[PW91] Rh2CoNi2Al5 (space group C2/m), (100) surface, 17.6 Å film: vacuum work function = 4.1 eV
[DFT (r2SCAN)] Pd4Se(001) slab (space group P-421c, No. 114), thickness t = 8.5 Å: vacuum work function = 4.8 eV
[DFT-PBEsol] calcium monosilicide (CaSi), (001) slab, ca. 10 Å thick, outermost calcium exchanged for strontium: vacuum work function = 2.9 eV
[DFT-PBEsol] MoRuNi (space group C2/m), (001) surface, 6.0 Å film: vacuum work function = 5.0 eV
[optB88-vdW] C54 titanium digermanide(001) slab, thickness t = 6.5 Å: vacuum work function = 4.1 eV
[DFT (r2SCAN)] B32 LiZn(111) slab, thickness t = 14.2 Å: vacuum work function = 2.9 eV
[DFT-PBE] HfSnTe2Se2, two-dimensional crystal (remark: doubtful): vacuum work function = 5.4 eV
[DFT-PBEsol] IrSi (space group P213), (001) surface, 9.5 Å film: vacuum work function = 4.8 eV [expt.: IrSi (Pnma): work function 5.08 eV (photoemission in UHV)]
[DFT-PBEsol] arsenopyrite (iron arsenic sulfide), (001)-oriented surface, thickness t = 8.0 Å (remark: doubtful): vacuum work function = 4.9 eV
[DFT-PBEsol] TiPdGe(10-10) slab (space group P-62m, No. 189), thickness t = 9.5 Å: vacuum work function = 4.5 eV
[DFT-PBEsol] cobalt (Co) (space group Fm-3m, No. 225), (110)-oriented surface, thickness t = 4.9 Å (remark: doubtful): vacuum work function = 4.7 eV [expt.: Co (fcc, Fm-3m): work function 5 eV]
[PBE+rVV10L] 4H-silver(0001) slab, thickness t = 11.8 Å: vacuum work function = 4.6 eV [expt.: Ag (Fm-3m): work function 4.7 eV (mean of literature values)]